PET-OMat-S (machine-learned potential) run on hexagonal KHgAs (P6_3mc) finished: volume per atom = 34.6 A^3/atom; vs measured: KHgAs (P63/mmc): volume 29.24 Å³/atom (diffraction)
PET-MAD-S 1.6 (machine-learned potential) run on rhombohedral YSc2In2N5 (R-3m) finished: volume per atom = 12.4 A^3/atom